Calculated properties

At the r2SCAN+rVV10 level, gallium zirconium selenide (GaZr<sub>4</sub>Se<sub>8</sub>) (F-43m, cubic) shows a density ρ of 5.61 g/cm3, an E<sub>compound</sub> − E<sub>competing</sub> phases of 53 meV per atom, a cohesive energy (E<sub>coh</sub>) of 5.13 eV per atom and a D(E<sub>F</sub>) of 0.39 per eV per atom.

At the HSE06 level, cadmium manganese telluride (Cd<sub>4</sub>MnTe<sub>5</sub>) (I-4, tetragonal) shows a computed direct gap E<sub>g</sub>^dir of 1.87 eV and a computed band-gap energy (incl. SOC) of 1.65 eV. Measurements on Cd0.8Mn0.2Te (alloy, F-43m) find a band gap of 1.9 eV (0 K, band-edge photoluminescence).

At the AMSET (on r2SCAN's bands) level, β-silver vanadium trioxide (Cm, monoclinic) (remark: relaxed again to an a axis 11% shorter than its try's) shows an electron mobility in the photodiode of 2.4 cm²/(V s) and a mobility μ<sub>p</sub> of holes in the photodiode material of 0.9 cm²/(V s).

According to r2SCAN+rVV10, thorium(IV) selenide (ThSe<sub>2</sub>) (Pnma, orthorhombic) has a density ρ of 8.48 g/cm3, an E<sub>compound</sub> − E<sub>competing</sub> phases of -91 meV per atom and a cohesive energy (E<sub>coh</sub>) of 5.96 eV per atom. As measured, it has a density of 8.5 g/cm³ (orthorhombic, 298 K).